{"formula": "SnPtS4", "sg": "P2/m", "case": "sheet, 3 layers", "xc": "PBE+D3(BJ)", "electron affinity [eV]": 4.9}
{"formula": "trigonal SnGe2Si5", "sg": "#156", "case": "Ga_Ge center (next to 1 Ge and 3 Si), 1 out of 8", "xc": "r²SCAN", "a-axis lattice constant [angstrom]": 3.953, "c-axis length [angstrom]": 13.19, "avg. dopant–NN distance (4 neighbors) [angstrom]": 2.391, "per-atom volume change ΔV/V0 [%]": -0.102}
{"formula": "chalcopyrite BeSiN2", "sg": "I-42d", "case": "(110) surface, 10.1 Å film", "xc": "RPBE", "calculated band gap [eV]": 2.4}
{"formula": "hexagonal TaN", "sg": "#189", "xc": "MACE-MPA-0 (machine-learned potential)", "V/N [Å3/atom]": 11, "experiment": "volume 11.34 Å³/atom (diffraction)"}